First-principles data

crystal, space group, case, method, remark, computed Eg [eV], measured
GaAl5N3As3, No. 156, -, DFT-r2SCAN, -, 0.00, -
Ba2ZnTeO6, Fm-3m, -, DFT-HSE06, -, 2.00, "Ba2ZnTeO6 (12-layer polytype, R-3m): band gap 3.52 eV (powder, UV-visible absorption)"
Fe5NiO8, No. 166, -0.75% biaxial strain in the (10-10) plane, DFT-PBE, not the ground state; doubtful, 0.00, -
KLaCrO3, No. 5, +1.6% biaxial strain in the (001) plane, DFT-HSE06, -, 2.35, -